DFT results

crystal, symmetry, system, theory, remark, result, measured
double perovskite Sr2YTaO6, -, -, DFT-PBEsol, -, volume 13.9 Å³/atom, "volume 14.04 Å³/atom (293 K, diffraction)"
Ba2ZrTiN4, #99, "oxygen-for-nitrogen substitution (ON) (next to 1 Zr), 1-in-16 replacement", mBEEF, doubtful, net spin moment of the cell 0.193 μB; largest spin moment on one atom 0.032 μB, -
MgScZr, #107, "(100) slab, 8.0-Å-thick slab", DFT (LDA), doubtful: it includes the strain energy of another functional's geometry, surface energy 1.69 J/m2, -
Co2Ag2Cu, #12, "(001) slab, 5.5-Å-thick slab", DFT-HSE06, doubtful: it includes the strain energy of another functional's geometry, surface energy 1.10 J/m2, -
Cu2Al5, #166, "indium-for-aluminum substitution (InAl) (next to 12 Al), 1-in-35 replacement", r2SCAN+rVV10, -, density of states within about 0.4 eV of the Fermi level 0.329 states/eV per atom, -
Mg2SeI2, -, "tellurium-for-selenium substitution (TeSe) in a sheet, 1-in-9 replacement", DFT-HSE06, -, ionization potential 6.73 eV, -
MnCoPt2Ni2, #10, "(110) slab, 13.7-Å-thick slab", r2SCAN+rVV10, -, work function 4.71 eV, -
SrSb2, #11, "(110) slab, 6.4-Å-thick slab", optB88-vdW, -, ionization potential 4.31 eV, -
NbSe2Cl2, #2, "2D slab, number of layers: 2", HSE12s, -, computed band gap 2.05 eV, -
HfTa2Ge2, #127, -, DFT-PBEsol, -, density of states within about 0.4 eV of the Fermi level 0.346 states/eV per atom, -
La2Ni2Zn, #12, -, DFT-PBEsol, -, bulk modulus 81 GPa, -
Hf5IrNi2, #69, "neutral iridium on the nickel site (IrNi), 32-atom supercell, elemental reference states", DFT (LDA), doubtful: it includes the strain energy of another functional's geometry, formation energy -1.09 eV, -